Simulation summary

crystal; symmetry; case; functional; remark; result; lab value
CdCoB2; Amm2; under 5 GPa pressure; PBEsol; -; "average DOS within approximately ±0.2 eV of the Fermi level 0.518 states/eV per atom; average Fermi velocity 3.038 10⁵ m/s"; -
B1 LiCl; -; -; PBE; doubtful; directionally averaged hole effective mass (harmonic mean) 1.156 m_0; -
SrCl2; Pnnm; on the lattice of CaCl2; HSE06@PBE; -; calculated energy gap 7.04 eV; unstrained SrCl2 (Fm-3m): band gap 7.5 eV (Cl K and L2)
CrNb2Zr2C5; R-3m; -; PBE; doubtful; formation enthalpy -0.54 eV atom⁻¹; -
NbHf2Sc; Pmm2; -; PBE; -; formation enthalpy 0.09 eV atom⁻¹; -
AgBa2Sb; Fm-3m; +1.5% biaxial strain parallel to (001); SevenNet-l3i5 (machine-learned potential); -; "ΔE vs. the undeformed cell 2.533 meV/atom; mean in-plane stress σ_∥ (positive = tensile) 0.722 GPa"; -
ZrSi2N4; P21/m; -; PBEsol; doubtful; average electron effective mass 1.57 m_0; -
Zn5CdS6; P3m1; under 1.5 GPa pressure; r2SCAN; -; average electron effective mass 0.20 m_0; -
TiSi2C3; P3m1; -; PET-OMat-S (machine-learned potential); -; "isotropic shear modulus μ (Hill approximation) 84.61 GPa; polycrystalline Young's modulus (Hill) 220.1 GPa; c11 365.6 GPa; c12 102.5 GPa; c13 79.09 GPa; c33 401.1 GPa"; -
K2SeOF4; Cmcm; -; PBE0@PBE; -; calculated minimum direct energy gap 7.674 eV; -
ordered Na0.5Li0.5MoO2; C2/m; -0.8% biaxial strain parallel to (100); PBEsol; -; "length of lattice vector a 11.16 Å; b-axis lattice constant 2.788 Å; lattice constant c 5.030 Å; ρ_calc 6.117 g/cc; mean NN distance 2.085 Å; shortest bond length from O to its first coordination sphere 2.038 Å"; -
ordered W0.5Mo0.5SSe; P-6m2; -; LDA; -; calculated energy gap 0.77 eV; W0.5Mo0.5SSe (alloy, P63/mmc): optical gap 1.74 eV (nanostructure, UV-Vis absorbance)
rock-salt SrTe; Fm-3m; +1% uniaxial strain along [111]; r2SCAN; -; atomic volume 37.8 Å³ per atom; -
Nd2BiO2; I4/mmm; -1% biaxial strain in the (001) plane; PBEsol; -; strain along the (001) plane normal 0.973 %; -
SmLaRh2Pt2; Imm2; -; r2SCAN; -; "average DOS within approximately ±0.2 eV of the Fermi level 0.935 states/eV per atom; spin polarization ratio near the Fermi energy 50.04 %; maximum site-projected spin moment 5.554 μB"; -
Ga2AsBr; R3m; biaxially strained by +1% in the (0001) plane, cell otherwise fixed; rev-vdW-DF2; -; lowest optical phonon frequency at Γ (imaginary shown as negative) 35.91 1/cm; -
W; -; -; r2SCAN; -; c44 152.1 GPa; C44 160.72 GPa (bcc, single crystal, 300 K, adiabatic)
LiNaSiH6; F-43m; -; PET-OMAD-S (machine-learned potential); -; atomic volume 9.6 Å³ per atom; -
NbBiCs4Cl12; R-3m; -; PET-OMat-S (machine-learned potential); -; "isotropic shear modulus μ (Hill approximation) 2.62 GPa; polycrystalline Young's modulus (Hill) 6.61 GPa; c11 10.28 GPa; c12 3.69 GPa; c13 1.88 GPa; c33 7.26 GPa"; -
Sn8Ni3Co; P4/mmm; -; LDA; -; average DOS within approximately ±0.4 eV of the Fermi level 0.412 states/eV per atom; -
BiPt; Pm-3m; -; MACE-MPA-0 (machine-learned potential); -; formation enthalpy -0.04 eV atom⁻¹; -
SrTi2HfO6; R32; at 6 GPa; PBE; -; "length of lattice vector a 5.552 Å; lattice constant c 12.89 Å; ρ_calc 6.628 g/cc; mean NN distance 2.017 Å; shortest bond length from Hf to its first coordination sphere 2.043 Å; longest center-to-vertex distance in the Hf coordination polyhedron 2.043 Å"; -
FeBi2LaO6; R3; under 10 GPa pressure; PBEsol; -; magnetic moment 0.50 μB/atom; -
ordered Hf0.5Ti0.5S2; I-4m2; biaxially strained by +1.5% in the (100) plane, cell otherwise fixed; r2SCAN; -; "mean NN distance 2.440 Å; shortest bond length from S to its first coordination sphere 2.389 Å; longest center-to-vertex distance in the S coordination polyhedron 2.524 Å"; -
Sn3S5Se; P3m1; at 1.5 GPa; HSE06@PBE; -; calculated energy gap 1.45 eV; -
Cu; Fm-3m; -; PBEsol; doubtful; "polycrystalline longitudinal sound velocity 5.240 km s⁻¹; polycrystalline transverse sound velocity 2.573 km s⁻¹; elastic-constant Debye temperature T_D 384.2 K"; longitudinal speed of sound 4700 m/s (typical value), transverse speed of sound 2245 m/s (polycrystal, unstressed, polarized perpendicular to later stress axis, EMAR), Debye temperature 343 K (fcc)
BiSbSeTe2; C2/m; C2/m order with 56% unlike pairs; PBEsol+D3(BJ); -; atomic volume 29.1 Å³ per atom; -
ordered W0.75Mo0.25O3; P4/mmm; -1% uniaxial deformation along [001]; PBEsol; doubtful: the gap is so narrow that the bands may be inverted; average electron effective mass 0.21 m_0; -
CaAl2HfO6; Imm2; -; HSE06@PBE; -; calculated energy gap 6.05 eV; -
LiCr3O6; P2; -; PBE+U; -; formation enthalpy -2.10 eV atom⁻¹; -
SnGePCl; -; sheet, +1.5% biaxial strain in its plane; PBEsol; -; calculated minimum direct energy gap 1.271 eV; -
GeSi5; C2/m; -; r2SCAN0; -; calculated energy gap 1.66 eV; -